{"compound": "Hf₆C", "space_group": "P3̄1m", "method": "r2SCAN, from the optical spectrum", "Drude plasma frequency [eV]": 2.43}
{"compound": "BiNi₂InO₆", "space_group": "R3", "method": "r2SCAN", "net spin moment [μB/atom]": 0.0}
{"compound": "Zr₂NiAl₃", "space_group": "R3̄m", "system": "(011̄5) facet", "method": "r2SCAN", "electron work function [eV]": 3.9}
{"compound": "Zr₃MnOs₂", "space_group": "P4/mmm", "method": "r2SCAN", "remark": "the magnetic order is undecided", "maximum local magnetic moment [μ_B]": 3.39, "saturation magnetic polarisation J_s [T]": 0.23, "modulus of the electron spin polarization P(E_F) [%]": 26, "FM stabilisation energy against the most favourable competing order [meV per magnetic atom]": 1}
{"compound": "MgAg5", "space_group": "Cmmm", "method": "r2SCAN, intrinsic part, bands filled at 300 K", "intrinsic spin Hall conductivity calculated with r²SCAN [ħ/e S/cm]": 99, "SHC for spin along the spin-current direction (r2SCAN) [ħ/e S/cm]": 49}
{"compound": "MnV₂O₅", "space_group": "Cmcm", "method": "r2SCAN", "net spin moment [μB/atom]": 0.0}
{"compound": "Li₂AuGa", "space_group": "F4̄3m", "method": "r2SCAN", "net spin moment [μB/atom]": 0.0}
{"compound": "CuVO₃", "space_group": "P1̄", "method": "r2SCAN+U", "mass per unit volume [g/cm³]": 4.13, "energy relative to the most stable decomposition products [meV per atom]": 13}
{"compound": "SrV₂O₆", "space_group": "Pnma", "method": "HSE06, on the structure from r2SCAN+U", "high-frequency dielectric constant (HSE06)": 4.04}
{"compound": "Li₂GeO₃", "space_group": "Cmc2₁", "method": "r2SCAN", "heat of formation [eV per atom]": -2.1}
{"compound": "MnP-type FeAs", "space_group": "Pnma", "method": "r2SCAN", "heat of formation [eV per atom]": -0.1, "observed": "formation enthalpy -43.51 kJ/mol (westerveldite, 298.15 K)"}
{"compound": "gamma-Ni", "method": "revTPSS", "maximum local magnetic moment [μ_B]": 0.69, "saturation magnetic polarisation J_s [T]": 0.74, "modulus of the electron spin polarization P(E_F) [%]": 76, "FM stabilisation energy against the most favourable competing order [meV per magnetic atom]": 63, "observed": "ordered moment 0.62 μB (for Ni, neutron scattering), saturation magnetisation 0.641 T (fcc, 0 K, bulk)"}
{"compound": "Sc₂AsSe", "space_group": "R3̄m", "method": "isotropic Eliashberg theory in r2SCAN", "superconducting T_c within the isotropic approximation to Eliashberg theory [K]": 0.0}
{"compound": "MnCo₃B₄", "space_group": "Pm", "method": "r2SCAN", "r²SCAN fraction of the positive part of CTE(300 K) compensated by modes with γ_i < 0 [%]": 0.00, "fully quasi-harmonic mean linear thermal expansivity at T = 300 K computed with r2SCAN [ppm/K]": 10.6, "thermal mismatch stress per kelvin on silicon (r2SCAN thermal expansion) [MPa/K]": 3.70}
{"compound": "Ca₃TeO₆", "space_group": "R3̄", "method": "r2SCAN", "heat of formation [eV per atom]": -2.6}
{"compound": "CdSe", "space_group": "P6₃mc", "method": "an optimally tuned hybrid with spin-orbit coupling", "calculated bandgap [eV]": 1.9, "observed": "CdSe (α, P63mc): band gap 1.74 eV (298 K)"}